Ba1 Sn1 Te2 (R-3m, #166) | revPBE (remark: doubtful) | hole effective mass (harmonic mean over directions): 0.354 m₀
Nb1 Ru3 Ta2 (P4/mmm, #123), -1% biaxial strain in the (001) plane | DFT-PBE | strain perpendicular to the (001) plane: 1.032 %
pyrochlore Gd2Mo2O7 | DFT-PBEsol | a-axis lattice constant: 10.29 Å | density: 7.537 g cm⁻³ | avg. NN distance rNN: 2.076 Å [measured: a = 10.366 Å (cubic pyrochlore, powder, 300 K, X-ray diffraction)]
ordered W0.6Mo0.4 (Fmmm, #69), +1% biaxial strain in the (001) plane | revTPSS | DOS near EF (about ±0.2 eV): 0.501 states/eV per atom
Bi2 Fe1 O6 Sc1 (R3, #146), -0.5% biaxial strain in the (0001) plane | DFT-PBEsol | maximum local spin moment: 3.938 μB | strain energy: 0.705 meV atom⁻¹ | ⟨σ∥⟩ (tension positive): -1.492 GPa
Mg1 O3 Zn2 (P3m1, #156), P3m1 order with 17% unlike pairs | DFT-PBE (remark: doubtful: it includes the strain energy of another functional's geometry) | ΔE relative to the P3m1 ordered structure (33% unlike pairs): 2.281 meV atom⁻¹
In1 N6 Sc5 (C2/m, #12) | DFT-PBEsol | lowest Γ-point phonon frequency excluding acoustic modes (imaginary reported as negative): 126.5 cm⁻¹
ordered Sn0.5Ge0.5S2, 2D form, +1% uniaxial strain in its plane, at right angles to a shortest lattice vector | DFT-PBE | valence band maximum below the vacuum level: 6.55 eV
ordered AlP0.25As0.5Sb0.25 (P3m1, #156) | DFT-r2SCAN | isotropic shear modulus μ (Hill approximation): 41.24 GPa | aggregate Young's modulus Y (VRH): 103.9 GPa | elastic stiffness constant C11: 131.9 GPa | elastic stiffness constant C12: 46.88 GPa | elastic stiffness constant C13: 33.56 GPa
Bi1 Nb1 Se4 (P-6m2, #187), -2.4% biaxial strain in the (0001) plane | DFT-PBE | DOS near EF (about ±0.2 eV): 0.829 states/eV per atom
AlB5N6 (R32), +2% biaxial strain in the (0001) plane, other dimensions held | MACE-MPA-0+D3(BJ) (machine-learned potential) | strain energy: 20.02 meV atom⁻¹ | ⟨σ∥⟩ (tension positive): 16.35 GPa
Ba2 O6 Os1 Pb1 (Fm-3m, #225), at 3 GPa | HSE03 | maximum local spin moment: 0.997 μB
Si5 W3 Zr1 (Cm, #8) | DFT (LDA) | DOS near EF (about ±0.2 eV): 0.398 states/eV per atom
Sn6As3I2Cl (C2/m), at 1.5 GPa | DFT-PBEsol | computed VBM–CBM gap: 0.00 eV
VMoS2Se2 (P-6m2), +2.4% biaxial strain in the (0001) plane | DFT (LDA) | computed VBM–CBM gap: 0.00 eV
Ag3 Gd1 P3 (Cmcm, #63) | PBE+U | maximum local spin moment: 6.890 μB
ordered Cs0.5Rb0.5AlBr0.5Cl2.5 (Imm2, #44) | PBE+D3 | heat of formation: -1.69 eV atom⁻¹
ordered InP0.5As0.5 (P-4m2, #115), -1% uniaxial strain along [001] | SevenNet-l3i5+D3(BJ) (machine-learned potential) | atomic volume: 27.0 Å3/atom
ordered PbHf0.5Ti0.5O3 (P4/mmm, #123) | DFT-r2SCAN | heat of formation: -2.61 eV atom⁻¹
ScCu3Se3 (R-3), +1.5% biaxial strain in the (0001) plane | DFT-PBEsol | hole effective mass (harmonic mean over directions): 0.265 m₀ | strain energy: 3.312 meV atom⁻¹ | ⟨σ∥⟩ (tension positive): 2.016 GPa
O8 Si1 Ti3 (C2/m, #12), -1% biaxial strain in the (001) plane | rigid-ion Morse (force field) | strain energy: 2.899 meV atom⁻¹ | ⟨σ∥⟩ (tension positive): -4.696 GPa
O5 Sb1 Ta1 (P2/m, #10), +1.2% biaxial strain in the (001) plane | DFT-PBEsol | effective mass of electrons: 0.27 m₀
Hf2SnO6 (Immm) | DFT-PBEsol | atomic volume: 10.7 Å3/atom
In2 Mn1 Ni4 Sc1 (R-3m, #166), -0.75% biaxial strain in the (0001) plane | DFT-PBE | a-axis lattice constant: 4.333 Å | unit cell dimension c: 21.51 Å | density: 8.036 g cm⁻³ | avg. NN distance rNN: 2.622 Å | minimum first-shell distance around Ni: 2.613 Å | longest Ni–X distance (X = first-shell neighbor): 3.168 Å